First-principles data

crystal	space group	measured	theory	theoretical direct gap E_g^dir [eV]	theoretical band-gap energy (incl. SOC) [eV]
ZrSi2O6	C2/c	-	HSE06	6.88	6.79
CaCdO2	R-3m, rhombohedral	Cd0.5Ca0.5O (alloy, Fm-3m): optical gap 2.83 eV	HSE06	3.98	3.41